Computed values

Compound  Symmetry  System  Functional  Result  lab value
NaMgSb  P4/nmm  +1% uniaxial deformation along [110]  PET-OMAD-S+D3(BJ) (machine-learned potential)  average volume per atom 25.3 Å³ per atom  unstrained NaMgSb (P4/nmm): volume = 27.57 Å³/atom (diffraction)
RbCl2  I4/mmm  under biaxial strain of +1.5% in the (110) plane  DFT-LDA  computed Eg^dir 2.875 eV  -
UAs  Fm-3m  -  r²SCAN  heat of formation -1.15 eV atom⁻¹  formation enthalpy = -234.3 kJ/mol, or -1.2142 eV/atom (298 K)
Ni3CuInBi  P-6m2  -  PET-OMat-S (machine-learned potential)  average volume per atom 15.3 Å³ per atom  -